Computed values

r2SCAN+rVV10 run on monoclinic Tl2SiTe4 [#14] finished: volume = 34.0 Å³ per atom
r²SCAN run on Mo4Al3Ge5 [P3212] finished: volume = 14.9 Å³ per atom
r2SCAN+U run on AlVO4 [C2221] finished: volume = 20.3 Å³ per atom
r²SCAN run on tetragonal Ba6Pb10Zr5O16S10 [#139] finished: volume = 20.2 Å³ per atom
r2SCAN+U run on monoclinic CeVO3 [#11] finished: volume = 12.0 Å³ per atom; vs observed: CeVO3 (Pm-3m): volume 11.86 Å³/atom (diffraction)
r2SCAN+rVV10 run on KMn2HTe2 [Pmmn] finished: volume = 27.4 Å³ per atom
r²SCAN run on orthorhombic BaAg2GeS4 [#23] finished: volume = 23.9 Å³ per atom; vs observed: BaAg2GeS4 (I-42m): volume 23.36 Å³/atom (diffraction)
r²SCAN run on cubic Fe2AlS4 [#227] finished: volume = 18.2 Å³ per atom